1. WMoS4 (P-3m1), +0.5% biaxial strain in the (0001) plane: HSE06@PBE calculated band gap 1.3 eV [observed: unstrained WMoS4 (alloy, P63/mmc): band gap = 1.4 eV (photoluminescence at ambient conditions)]